formula & space group & case & functional & remark & result & observed \\
\hline
orthorhombic IrNi2Cu(110) & No. 47 & 4.2 Å slab & PBE & doubtful & total magnetic moment per atom 0.51 Bohr magnetons per atom & - \\
strontium dihydride & - & slab cut parallel to the (001) plane, t ≈ 14 Å, outermost H atoms replaced with Br & PBE & - & VBM depth below vacuum 5.91 eV & - \\
ZnGeN2 & R3m & (11-20) surface, 6.4 Å film & vdW-DF2 & - & VBM depth below vacuum 5.93 eV & - \\
Fe4Ni & - & (100) film, about 12 Å thick ({211} on the underlying cubic axes), with Ru for the outermost Fe & PBE+rVV10L & - & E_vac − EF 4.81 eV & - \\
2H-carborundum & No. 186 & neutral point defect V_Si, 36-atom supercell, Si-rich conditions & r2SCAN & doubtful: it includes the strain energy of another functional's geometry & E_form 8.03 eV & - \\
alpha-quartz germanium(IV) oxide(0001) & - & 5.8 Å slab & HSE06@PBE & - & VBM depth below vacuum 9.60 eV & - \\
trigonal ordered AlAs0.5Sb0.5 & No. 156 & neutral point defect V_As (site 2 of 3), 48-atom supercell, referenced to the pure elements & PBEsol+D3(BJ) & doubtful: it includes the strain energy of another functional's geometry & E_form 3.38 eV & - \\
monoclinic NiPt5GeSi5 & No. 6 & - & SevenNet-0 (machine-learned potential) & - & atomic volume 14.7 Å3/atom & - \\
monoclinic ordered NiGe0.5Si0.5 & No. 11 & - & PBEsol & - & formation energy from the elements -0.48 eV per atom & - \\
orthorhombic Ta4CuPt3Al8 & No. 71 & - & PBE & - & density of states within about 0.4 eV of the Fermi energy 0.804 states/eV per atom & - \\
rhombohedral HgSiN2 & No. 160 & - & TPSS & doubtful: the average over energy may be far from the value at the Fermi level itself, and can even change the other way & density of states within about 0.4 eV of the Fermi energy 0.089 states/eV per atom & - \\
rhombohedral Sb2SeTe2 & No. 160 & - & PBE+D3(BJ) & - & formation energy from the elements -0.16 eV per atom & - \\
monoclinic Ge4Bi3SbSe10 & No. 6 & - & LDA & doubtful: it includes the strain energy of another functional's geometry & formation energy from the elements -0.23 eV per atom & - \\
C54-titanium disilicide(010) & - & 10.3 Å slab & SevenNet-0 (machine-learned potential) & - & surface energy 1.42 J/m2 & - \\
2H-copper(I) gallium oxide & No. 194 & - & HSE06 & - & calculated lowest direct band-gap energy E_dir 3.567 eV & CuGaO2 (Pna21): band gap 1.47 eV (powder, diffuse reflectance absorption edge) \\
CoPtGeSi & Pmn21 & (100) surface, 3.5 Å film & PET-OMat-S (machine-learned potential) & - & surface energy 1.17 J/m2 & - \\
orthorhombic ordered PdSi0.5Ge0.5(010) & No. 26 & 6.2 Å slab & PBE & - & E_vac − EF 4.32 eV & - \\
monoclinic Ba2OTe & No. 12 & neutral point defect V_Te, 36-atom supercell, +0.75% in-plane biaxial strain, (11-20)-oriented in the ordered crystal's frame & PBE & doubtful: the moment doesn't fit the electron count, so bands are partly filled on this k-mesh & net spin magnetisation per cell 1.017 μB; highest spin moment of any atom 0.016 μB & - \\
monoclinic ZrSn2S6 & No. 12 & - & r2SCAN+D3(BJ) & - & formation energy from the elements -0.96 eV per atom & - \\
monoclinic PdNi3Si4 & No. 6 & - & r2SCAN & - & density of states within about 0.4 eV of the Fermi energy 0.279 states/eV per atom & - \\
alpha-SnS & Pnma & (010) surface, 6.0 Å film & revPBE & - & E_vac − E_CBM 4.14 eV & SnS (Pnma): electron affinity 3.65 eV (single crystal, 300 K, XPS and IPES) \\
CsCl-type ScRu & - & - & PW91 & - & density of states within about 0.2 eV of the Fermi energy 0.949 states/eV per atom; avg. Fermi velocity vF 5.019 10⁵ m/s & - \\
Cu2SSe & P3m1 & - & PBE & - & density of states within about 0.4 eV of the Fermi energy 0.357 states/eV per atom & - \\
Ge2Si & P3m1 & neutral Si vacancy (site 4 of 4), 36-atom cell, Si-rich & PET-MAD-S 1.6 (machine-learned potential) & - & E_form 2.71 eV & - \\
rhombohedral ordered Sn0.5Ge0.5 & No. 166 & - & PBE & - & density of states within about 0.2 eV of the Fermi energy 0.186 states/eV per atom; avg. Fermi velocity vF 5.209 10⁵ m/s & - \\
Mg3SSeTe & P3m1 & (11-20) surface, 6.4 Å film & PBE & - & surface energy 0.39 J/m2 & - \\
CrMoAs2I2 & - & isolated sheet & revPBE & doubtful: the cells may differ in a second way, such as a distortion that only some of them made, so their differences needn't come from the stated change & E_vac − EF 4.06 eV & - \\
tetragonal Mg7La & No. 123 & neutral point defect V_Mg (site 3 of 4), (001) biaxial strain ε = +2%, 64-atom cell, La-rich limit & MACE-MPA-0 (machine-learned potential) & - & E_form 0.14 eV & - \\
monoclinic Be2Zn3SeSTe3 & No. 6 & - & PBE & - & nearest-neighbor distance averaged over Se atoms 2.205 Å; nearest-neighbor distance averaged over S atoms 2.096 Å & - \\
orthorhombic copper silver sulfide(100) & No. 63 & 7.8 Å slab & PBE & - & VBM depth below vacuum 5.49 eV & - \\
As2CrO6 & P-31m & - & PW91 & - & calculated band gap 0.00 eV & - \\
HfWC & - & (11-20) film, about 8 Å thick, with Nb for the outermost Hf & PBEsol & - & average nearest-neighbour interatomic distance 2.097 Å; vertical distance between the top and bottom atoms 6.132 Å; nearest-neighbor distance between a substituted site and the rest of the film 2.094 Å & - \\